Simulation summary

formula & space group & case & method & remark & result & experimental value \\
\hline
CoMo2Ni & I4/mmm & (100) facet, 3.7 Å film & PBEsol & - & net moment 0.00 μB/atom & - \\
Mg2MnCdS2Te2 & Cm & - & r²SCAN & - & hole mass (harmonic mean over directions) 0.482 m_e; largest spin moment on one atom 4.418 μB; energy of mixing from MgCdSTe and MgMnSTe in the Pmc21 structure -2.163 meV/atom & - \\
GaIn2N3 & Cc & neutral interstitial Li atom, 36-atom cell, from the pure elements & r2SCAN+rVV10 & - & defect formation energy 0.81 eV & - \\
brownmillerite-type GaMnO5Sr2 & - & - & PBEsol & - & density of states within about 0.4 eV of the Fermi level 0.079 states/eV per atom; spin polarisation near the Fermi level 98.74 %; largest spin moment on one atom 3.319 μB & ordered moment 3.16 μB (for Mn, neutron powder diffraction) \\
Al4As4GaSb & I-4m2 & - & PET-MAD-S 1.6+D3(BJ) (machine-learned potential) & - & elastic constant C44 49.42 GPa; Poisson's ratio (Hill average) 0.260; Vickers hardness (empirical estimate) 5.605 GPa; longitudinal speed of sound in a polycrystal 5.231 km/s; transverse speed of sound in a polycrystal 2.979 km/s; elastic Debye temperature 342.8 K & - \\
Ge4La4PbSn & P4/m & - & r²SCAN & - & density of states within about 0.4 eV of the Fermi level 0.438 states/eV per atom; energy of mixing from La2SnGe2 and La2PbGe2 in the P4/mbm structure 0.884 meV/atom & - \\
C3Sn3Si2 & Cm & - & r²SCAN & - & volume 16.8 Å³/atom & - \\
NbPRu & Pnma & - & PBEsol & - & energy of formation -0.94 eV/atom & - \\
AuCu2In4PdSn8 & C2/m & - & PBEsol & - & energy of formation -0.04 eV/atom & - \\
HfSbTi2 & Cmcm & (010) facet, 10.0 Å film & PBEsol & - & work function 3.30 eV & - \\
BiLaPd6 & P4/mmm & Si substitutional on Bi, 1 in 4 & optB88-vdW & doubtful: it includes the strain energy of another functional's geometry & substitution energy -0.46 eV & - \\
As2Ga3InP2 & Pmm2 & neutral vacancy on the P sublattice (next to 2 Ga and 2 In), 32-atom cell & PBEsol+D3 & doubtful & net spin moment of the cell 0.369 μB; largest spin moment on one atom 0.028 μB & - \\